crystal; symmetry; observed; theory; remark; result
lithium hydride; No. 225; shear modulus 35.9 GPa (polycrystal, 298 K, 6Li isotope, ultrasound), Young's modulus 77.6 GPa (powder, ultrasonic pulse-echo), C11 67.5 GPa (NaCl type, single crystal, 298 K, 7Li isotope, ultrasonic), C12 14.85 GPa (single crystal, 298 K, natural Li isotopes, adiabatic), C44 45.01 GPa (single crystal, 298 K, natural Li isotopes, adiabatic); PET-OMAD-S (machine-learned potential); -; "Voigt–Reuss–Hill shear modulus 37.63 GPa; VRH Young's modulus 84.60 GPa; elastic stiffness constant C11 87.19 GPa; elastic stiffness constant C12 12.69 GPa; elastic stiffness constant C44 37.88 GPa"
BaSrCd2As4O14; No. 1; -; MACE-MPA-0 (machine-learned potential); -; "Voigt–Reuss–Hill shear modulus 26.45 GPa; VRH Young's modulus 68.81 GPa; Γ-point frequency of the computational cell's topmost phonon branch 831.3 cm-1; energy of mixing ΔE_mix (reference states: BaCdAs2O7 and SrCdAs2O7, both in space group P-1) 3.188 meV per atom; Voigt-Reuss-Hill Poisson ratio ν_VRH 0.301; longitudinal sound velocity vl (polycrystalline) 4.352 km/s"
MgZn3CdO5; No. 8; -; SevenNet-0 (machine-learned potential); -; "Voigt–Reuss–Hill shear modulus 34.63 GPa; VRH Young's modulus 94.66 GPa; Γ-point frequency of the computational cell's topmost phonon branch 538.2 cm-1; energy of mixing ΔE_mix (reference states: MgZn4O5 and MgCd4O5, both in space group Cm) 7.466 meV per atom; Voigt-Reuss-Hill Poisson ratio ν_VRH 0.367; longitudinal sound velocity vl (polycrystalline) 5.628 km/s"
Nb3C2N; P6322; -; PET-OMAD-S (machine-learned potential); -; "Voigt–Reuss–Hill shear modulus 151.8 GPa; VRH Young's modulus 388.1 GPa; Γ-point frequency of the computational cell's topmost phonon branch 726.8 cm-1; energy of mixing ΔE_mix (reference states: NbN and NbC, both in space group P63/mmc) -26.02 meV per atom"
zinc-blende GaP; F-43m; shear modulus 56.5 GPa, Young's modulus 140 GPa, C11 143.6 GPa (single crystal, Brillouin scattering), C12 62.5 GPa (cubic, single crystal), C44 70.33 GPa (single crystal, 300 K), Poisson's ratio 0.244 (isotropic average of measured elastic constants); DFT (PBEsol); -; "Voigt–Reuss–Hill shear modulus 53.18 GPa; VRH Young's modulus 131.9 GPa; elastic stiffness constant C11 134.3 GPa; elastic stiffness constant C12 59.98 GPa; elastic stiffness constant C44 67.62 GPa; Voigt-Reuss-Hill Poisson ratio ν_VRH 0.240"
CdMg3SeTe3; No. 25; -; DFT-LDA; -; "Voigt–Reuss–Hill shear modulus 13.34 GPa; VRH Young's modulus 36.32 GPa; Voigt-Reuss-Hill Poisson ratio ν_VRH 0.361; longitudinal sound velocity vl (polycrystalline) 3.783 km/s; polycrystalline transverse sound velocity 1.762 km/s; θD^el 187.5 K"
BaFe2PAs; No. 107; -; PET-OMat-S (machine-learned potential); -; "Voigt–Reuss–Hill shear modulus 44.25 GPa; VRH Young's modulus 111.9 GPa; elastic stiffness constant C11 143.0 GPa; elastic stiffness constant C12 45.96 GPa; elastic stiffness constant C13 51.67 GPa; elastic stiffness constant C33 127.8 GPa"
Ga5AlN6; No. 146; -; GFN1-xTB (tight binding); -; "Voigt–Reuss–Hill shear modulus 51.98 GPa; VRH Young's modulus 132.4 GPa; elastic stiffness constant C11 174.2 GPa; elastic stiffness constant C12 64.73 GPa; elastic stiffness constant C13 50.30 GPa; elastic stiffness constant C33 199.0 GPa"
Ta2NbGe3Si3; C2; -; MACE-MPA-0 (machine-learned potential); -; "Voigt–Reuss–Hill shear modulus 129.5 GPa; VRH Young's modulus 322.5 GPa"
InGaSb2; No. 156; -; DFT (PBEsol); doubtful; "Voigt–Reuss–Hill shear modulus 24.14 GPa; VRH Young's modulus 61.62 GPa; elastic stiffness constant C11 79.78 GPa; elastic stiffness constant C12 30.96 GPa; elastic stiffness constant C13 23.56 GPa; elastic stiffness constant C33 98.53 GPa"
InAlSb2; No. 122; -; PET-OMAD-S (machine-learned potential); -; "Voigt–Reuss–Hill shear modulus 23.38 GPa; VRH Young's modulus 60.13 GPa; elastic stiffness constant C11 67.13 GPa; elastic stiffness constant C12 36.68 GPa; elastic stiffness constant C13 36.35 GPa; elastic stiffness constant C33 67.95 GPa"
MgCdSn2O6; No. 146; -; SevenNet-0 (machine-learned potential); -; "Voigt–Reuss–Hill shear modulus 55.20 GPa; VRH Young's modulus 146.2 GPa; Γ-point frequency of the computational cell's topmost phonon branch 599.4 cm-1; energy of mixing ΔE_mix (reference states: MgSnO3 and CdSnO3, both in space group R32) -1.356 meV per atom; Voigt-Reuss-Hill Poisson ratio ν_VRH 0.324; longitudinal sound velocity vl (polycrystalline) 5.831 km/s"
In2Al2P3As; Cmm2; -; r2SCAN meta-GGA; -; "Voigt–Reuss–Hill shear modulus 40.19 GPa; VRH Young's modulus 102.5 GPa; Voigt-Reuss-Hill Poisson ratio ν_VRH 0.275; Vickers hardness HV from an empirical formula 6.069 GPa; longitudinal sound velocity vl (polycrystalline) 5.704 km/s; polycrystalline transverse sound velocity 3.179 km/s"
InGaAl2Sb4; No. 8; -; PET-OMat-S (machine-learned potential); -; "Voigt–Reuss–Hill shear modulus 24.64 GPa; VRH Young's modulus 62.39 GPa; Voigt-Reuss-Hill Poisson ratio ν_VRH 0.266; Vickers hardness HV from an empirical formula 3.721 GPa; longitudinal sound velocity vl (polycrystalline) 4.029 km/s; polycrystalline transverse sound velocity 2.275 km/s"
Ta2NbC2Si; No. 107; -; PET-OMat-S (machine-learned potential); -; "Voigt–Reuss–Hill shear modulus 84.16 GPa; VRH Young's modulus 220.8 GPa; elastic stiffness constant C11 346.2 GPa; elastic stiffness constant C12 189.4 GPa; elastic stiffness constant C13 111.4 GPa; elastic stiffness constant C33 276.4 GPa"
ZnO; F-43m; "ZnO (P63mc): Young's modulus 120 GPa (303 K); ZnO (wurtzite, P63mc): Poisson's ratio 0.353 (single crystal, average computed from measured stiffnesses); ZnO (zincite, P63mc): shear modulus 44.2 GPa (polycrystal, 298 K, 99% dense, ultrasonic interferometry)"; PET-OMAD-S+D3(BJ) (machine-learned potential); -; "Voigt–Reuss–Hill shear modulus 36.25 GPa; VRH Young's modulus 100.6 GPa; elastic stiffness constant C11 173.4 GPa; elastic stiffness constant C12 136.9 GPa; elastic stiffness constant C44 57.25 GPa; Voigt-Reuss-Hill Poisson ratio ν_VRH 0.388"
alpha-tungstia; No. 129; -; DFT (PBEsol); -; "Voigt–Reuss–Hill shear modulus 101.5 GPa; VRH Young's modulus 257.8 GPa; elastic stiffness constant C11 350.2 GPa; elastic stiffness constant C12 207.4 GPa; elastic stiffness constant C13 94.23 GPa; elastic stiffness constant C33 253.3 GPa"
TiIrO4; No. 65; -; MACE-MPA-0 (machine-learned potential); -; "Voigt–Reuss–Hill shear modulus 71.30 GPa; VRH Young's modulus 191.9 GPa"
HfSiC2; P3m1; -; PET-OMat-S (machine-learned potential); doubtful: the cell is unstable against strain in DFT; "Voigt–Reuss–Hill shear modulus 38.53 GPa; VRH Young's modulus 107.1 GPa; elastic stiffness constant C11 281.3 GPa; elastic stiffness constant C12 97.21 GPa; elastic stiffness constant C13 87.05 GPa; elastic stiffness constant C33 356.7 GPa"
In3PAsSb; No. 8; -; PET-OMat-S (machine-learned potential); -; "Voigt–Reuss–Hill shear modulus 24.34 GPa; VRH Young's modulus 62.14 GPa; Voigt-Reuss-Hill Poisson ratio ν_VRH 0.277; Vickers hardness HV from an empirical formula 3.675 GPa"
Sc4Au4SnGe3; No. 215; -; DFT (PBEsol); -; "Voigt–Reuss–Hill shear modulus 46.14 GPa; VRH Young's modulus 120.9 GPa; Γ-point frequency of the computational cell's topmost phonon branch 255.4 cm-1; energy of mixing ΔE_mix (reference states: ScAuSn and ScAuGe, both in space group F-43m) 10.59 meV per atom; Voigt-Reuss-Hill Poisson ratio ν_VRH 0.310; longitudinal sound velocity vl (polycrystalline) 4.355 km/s"
Ni2AlBi; Pmn21; -; PET-OMat-S (machine-learned potential); -; "Voigt–Reuss–Hill shear modulus 38.28 GPa; VRH Young's modulus 102.7 GPa"
Mg2CdCuZn4O8; No. 6; -; SevenNet-0 (machine-learned potential); -; "Voigt–Reuss–Hill shear modulus 32.19 GPa; VRH Young's modulus 88.69 GPa; Γ-point frequency of the computational cell's topmost phonon branch 533.2 cm-1; energy of mixing ΔE_mix (reference states: MgCdZn2O4 and MgCuZn2O4, both in space group Pm) -3.660 meV per atom; Voigt-Reuss-Hill Poisson ratio ν_VRH 0.378; longitudinal sound velocity vl (polycrystalline) 5.730 km/s"
MgCd2ZnO4; No. 38; -; MACE-MPA-0 (machine-learned potential); -; "Voigt–Reuss–Hill shear modulus 24.06 GPa; VRH Young's modulus 66.62 GPa; Voigt-Reuss-Hill Poisson ratio ν_VRH 0.384; longitudinal sound velocity vl (polycrystalline) 4.988 km/s; polycrystalline transverse sound velocity 2.162 km/s; θD^el 293.1 K"
InAlO3; No. 74; -; SevenNet-l3i5+D3(BJ) (machine-learned potential); -; "Voigt–Reuss–Hill shear modulus 101.9 GPa; VRH Young's modulus 257.6 GPa; Γ-point frequency of the computational cell's topmost phonon branch 732.3 cm-1; Voigt-Reuss-Hill Poisson ratio ν_VRH 0.264; longitudinal sound velocity vl (polycrystalline) 7.126 km/s; polycrystalline transverse sound velocity 4.034 km/s"
In4Sb3As; No. 215; -; PET-OMat-S (machine-learned potential); -; "Voigt–Reuss–Hill shear modulus 18.57 GPa; VRH Young's modulus 47.72 GPa; energy of mixing ΔE_mix (reference states: InSb and InAs, both in space group F-43m) 10.77 meV per atom; Voigt-Reuss-Hill Poisson ratio ν_VRH 0.284; Vickers hardness HV from an empirical formula 2.805 GPa; longitudinal sound velocity vl (polycrystalline) 3.388 km/s"
InGa2AlSb3As; No. 8; -; PET-OMAD-S (machine-learned potential); -; "Voigt–Reuss–Hill shear modulus 25.55 GPa; VRH Young's modulus 65.12 GPa; Γ-point frequency of the computational cell's topmost phonon branch 322.9 cm-1; energy of mixing ΔE_mix (reference states: InGa2AlSb4 and InGa2AlAs4, both in space group Cm) 31.22 meV per atom; Voigt-Reuss-Hill Poisson ratio ν_VRH 0.274; Vickers hardness HV from an empirical formula 3.858 GPa"
Zr3TaC4; No. 221; -; PET-OMAD-S (machine-learned potential); -; "Voigt–Reuss–Hill shear modulus 159.4 GPa; VRH Young's modulus 390.2 GPa; energy of mixing ΔE_mix (reference states: ZrC and TaC, both in space group Fm-3m) -37.04 meV per atom; Voigt-Reuss-Hill Poisson ratio ν_VRH 0.224; longitudinal sound velocity vl (polycrystalline) 7.230 km/s; polycrystalline transverse sound velocity 4.312 km/s"
Hf4ZrSe10; No. 12; -; MACE-MPA-0+D3(BJ) (machine-learned potential); -; "Voigt–Reuss–Hill shear modulus 25.22 GPa; VRH Young's modulus 59.33 GPa; Voigt-Reuss-Hill Poisson ratio ν_VRH 0.176"
YScIn2N4; C2/m; -; MACE-MPA-0+D3(BJ) (machine-learned potential); -; "Voigt–Reuss–Hill shear modulus 93.18 GPa; VRH Young's modulus 233.2 GPa; Voigt-Reuss-Hill Poisson ratio ν_VRH 0.251; longitudinal sound velocity vl (polycrystalline) 6.398 km/s; polycrystalline transverse sound velocity 3.688 km/s; θD^el 522.4 K"
In2SeS; R3m; -; PET-OMat-S+D3(BJ) (machine-learned potential); -; "Voigt–Reuss–Hill shear modulus 13.96 GPa; VRH Young's modulus 35.99 GPa; elastic stiffness constant C11 72.49 GPa; elastic stiffness constant C12 21.74 GPa; elastic stiffness constant C13 12.64 GPa; elastic stiffness constant C33 35.71 GPa"
SnSi2GeO8; No. 2; -; SevenNet-0 (machine-learned potential); -; "Voigt–Reuss–Hill shear modulus 130.2 GPa; VRH Young's modulus 327.5 GPa; Γ-point frequency of the computational cell's topmost phonon branch 824.7 cm-1; energy of mixing ΔE_mix (reference states: SnGe3O8 and SnSi3O8, both in space group C2/m) 8.531 meV per atom; Voigt-Reuss-Hill Poisson ratio ν_VRH 0.257; longitudinal sound velocity vl (polycrystalline) 8.526 km/s"